Simulation summary

According to HSE, Zn2InSbO6 in R3 has a formation energy of -1.52 eV/atom.
At the r²SCAN level, TiV2C2 in Immm, no. 71 shows a formation energy of -0.73 eV/atom.
According to r²SCAN, Y2MgN in Cmcm has a formation energy of -0.96 eV/atom.
At the r²SCAN+rVV10 level, ordered Rb0.5Na0.5TaO3 in Amm2, no. 38 shows a formation energy of -2.91 eV/atom.
According to r²SCAN+U+rVV10, Y3VO6 in Ia-3, no. 206 has a formation energy of -3.52 eV/atom.
At the r²SCAN level, LuRhO3 in Pnma shows a formation energy of -2.41 eV/atom. In experiments on it, the formation enthalpy is -1180 kJ/mol, or -2.45 eV per atom (at 298 K, by a solid-electrolyte electrochemical cell).
According to HSE, BaMgTe2O7 in Ama2 has a formation energy of -1.80 eV/atom.
At the r²SCAN level, Gd2Mo4O15 in P-1, no. 2 shows a formation energy of -2.58 eV/atom.
According to r²SCAN, Ni5Al2Ge in I4/mmm, no. 139 has a formation energy of -0.40 eV/atom.
At the r²SCAN level, Ir2Au in P-3m1 shows a formation energy of 0.23 eV/atom.
According to r²SCAN+U, MgV2(AsO4)2F2 in P1, no. 1 has a formation energy of -2.26 eV/atom.
At the r²SCAN+rVV10 level, MnSnF6 in R-3 shows a formation energy of -2.85 eV/atom.
At the r²SCAN0 level, Sr3Sc4O9 in R3, no. 146 shows a formation energy of -3.57 eV/atom.
At the r²SCAN+rVV10 level, ordered HgSnSb1.5As0.5 in C2, no. 5 shows a formation energy of 0.03 eV/atom.
According to r²SCAN, RbAu3Ga2 in Pnma, no. 62 has a formation energy of -0.36 eV/atom.
At the r²SCAN level, Cs2AgCd in Cmcm, no. 63 shows a formation energy of 0.03 eV/atom.
At the r²SCAN+rVV10 level, TbOF in P21/c, no. 14 shows a formation energy of -4.27 eV/atom.
At the r²SCAN+rVV10 level, Na2SiS3 in Cmc21, no. 36 shows a formation energy of -1.15 eV/atom.
At the r²SCAN level, Mg6SiO8 in Fm-3m, no. 225 shows a formation energy of -2.98 eV/atom.
At the r²SCAN+rVV10 level, InNb3O9 in Pc, no. 7 shows a formation energy of -2.67 eV/atom.
According to r²SCAN, MnPd7 in Fm-3m, no. 225 has a formation energy of -0.20 eV/atom.
At the r²SCAN level, monoclinic strontium chromate(VI) shows a formation energy of -2.55 eV/atom. In the lab, it shows a formation enthalpy of -1435 kJ/mol (monoclinic).
According to r²SCAN, YZr3Ir2 in Pmc21, no. 26 has a formation energy of -0.78 eV/atom.
At the r²SCAN level, Ra3MoO6 in Fm-3m, no. 225 shows a formation energy of -2.61 eV/atom.
According to HSE, La2SnTe in I41/amd has a formation energy of -1.42 eV/atom.
At the r²SCAN+rVV10 level, Nb6Mo3Ru in P21/m shows a formation energy of -0.17 eV/atom.
According to r²SCAN+rVV10, CaGe4O9 in C2 has a formation energy of -2.12 eV/atom.
At the r²SCAN level, YNiIr2Si2 in Imma, no. 74 shows a formation energy of -0.97 eV/atom.
At the r²SCAN level, LaIr2Al2 in P4/nmm, no. 129 shows a formation energy of -0.97 eV/atom.
At the r²SCAN+U level, Li7W5O16 in P1, no. 1 shows a formation energy of -2.23 eV/atom.
At the r²SCAN level, Ca3VN3 in Cmcm, no. 63 shows a formation energy of -1.27 eV/atom.
At the HSE level, Sr2TmTaO6 in P21/c, no. 14 shows a formation energy of -3.32 eV/atom.